At the GGA-PBE level, CdNbSb2 (P3m1, No. 156) shows an energy of formation of 0.3 eV per atom.
At the rev-vdW-DF2 level, hexagonal GaS shows a volume of 22 Å³ per atom. Measurements on GaS (P63/mmc) find a volume of 21.57 Å³/atom (diffraction).